First-principles data

Crystal  Space group  System  Theory  Remark  Result  experiment
In10GaSn  C2  +1.2% biaxial strain in the (001) plane  MACE-MPA-0 (machine-learned potential)  -  V/N 26.7 Å^3/atom  -
A15 Ti3Ir  -  -  DFT-r2SCAN  -  density 8.926 g/cc; mean nearest-neighbour distance 2.573 angstrom; a 4.999 angstrom; average distance from the Ir site to its 12 nearest neighbors 2.795 angstrom  a = 5.009 Å (A15)
InGaY2N4  P-42m  -  DFT-PBEsol  -  lowest optical-branch frequency at the BZ center (negative for an imaginary mode) 116.5 cm⁻¹  -
lead zirconate (PbZrO3)  Amm2  (100) biaxial strain, ε = +1.5%  DFT-PBEsol  -  calculated smallest direct gap 2.920 eV  -
Li2Fe3TeO8  P63mc  pressurized to 4.5 GPa  DFT-PBEsol  -  net magnetic moment μ 0.79 μ_B/atom  -
VFeNiSi  I-4m2  -  DFT-PBE  -  V/N 11.5 Å^3/atom  -
SrBaHf2O6  P4/mmm  -1% uniaxial deformation along [110]  DFT (LDA)  -  strain-induced change in total energy 1.187 meV/atom; uniaxial stress (+ tensile, − compressive) -2.616 GPa  -
ordered AlP0.5As0.5  Pmn21  -  PBE0  -  calculated smallest direct gap 2.806 eV  -
CuInPI  I212121  (100) biaxial strain, ε = +1.5%  PET-OMat-S (machine-learned potential)  -  strain-induced change in total energy 1.700 meV/atom; average in-plane stress (tensile positive) 0.648 GPa  -
cubic CuTi2S4  -  +2% (001) biaxial strain, out-of-plane dimension fixed  DFT (LDA)  -  strain-induced change in total energy 10.65 meV/atom; average in-plane stress (tensile positive) 4.735 GPa  -
ordered PbS0.375Se0.625  Pm  (001) biaxial strain, ε = +1.6%  mBJ  doubtful  average electron effective mass 0.20 m_e  -
TiAu2  I4/mmm  -  DFT-r2SCAN  -  electronic DOS in a window of about ±0.2 eV centered on the Fermi energy 0.443 states/eV per atom; average Fermi velocity 3.213 10⁵ m/s; spin polarization near the Fermi level 45.61 %; maximum site-projected spin moment 0.358 Bohr magnetons  -
Ti2Zn  I4/mmm  at the lattice parameters of Hf2Zn  DFT-PBE  -  mean nearest-neighbour distance 2.960 angstrom; average distance from the Ti site to its 12 nearest neighbors 3.055 angstrom  -
double perovskite barium nickel tungstate  -  -  DFT-PBEsol  -  a 8.024 angstrom; density 7.884 g/cc; mean nearest-neighbour distance 2.129 angstrom; shortest Ba nearest-neighbour distance 2.838 angstrom; d_max from Ba to its first coordination shell 2.838 angstrom  a = 8.075 Å (polycrystal, powder X-ray diffraction)
Fe2Mn  I4/mmm  -3% uniaxial strain along [110]  DFT-PBEsol  doubtful  mean transverse normal strain 1.451 %  -
Ta2CSi  Pmmn  at 12 GPa  LDA (VWN)  -  electronic DOS in a window of about ±0.2 eV centered on the Fermi energy 0.528 states/eV per atom  -
BiSb3Se6  -  ultrathin sheet  HSE06@PBE  -  calculated band gap Eg 1.04 eV  -
scandium aluminate (ScAlO3)  R32  pressurized to 8 GPa  DFT-r2SCAN  -  calculated smallest direct gap 5.281 eV  -
In4NPAs2  Cm  (001) biaxial strain, ε = +1.6%  DFT (LDA)  -  strain-induced change in total energy 3.627 meV/atom; average in-plane stress (tensile positive) 1.519 GPa  -
WNbC  P3m1  -  PET-OMat-S (machine-learned potential)  -  arithmetic mean of the Voigt and Reuss shear moduli 120.7 GPa; polycrystalline Young's modulus (Hill) 312.0 GPa; single-crystal elastic constant C11 435.2 GPa; single-crystal elastic constant C12 130.6 GPa; single-crystal elastic constant C13 173.3 GPa; single-crystal elastic constant C33 436.2 GPa  -
W5Ge3  P63/mcm  -  optB86b-vdW  -  electronic DOS in a window of about ±0.4 eV centered on the Fermi energy 0.701 states/eV per atom  -
HgCd2S2Se  Imm2  -  PW91  -  ΔHf -0.55 eV/atom  -
AlVO2Se2  P-6m2  -  LDA+U  doubtful  electronic DOS in a window of about ±0.2 eV centered on the Fermi energy 0.255 states/eV per atom; spin polarization near the Fermi level 8.54 %  -
antimony telluride (Sb2Te3)  Pnma  -  SevenNet-l3i5 (machine-learned potential)  doubtful: it includes the strain energy of another functional's geometry  ΔHf -0.09 eV/atom  Sb2Te3 (R-3m): formation enthalpy = -56.49 kJ/mol (273 K, metal solution calorimetry)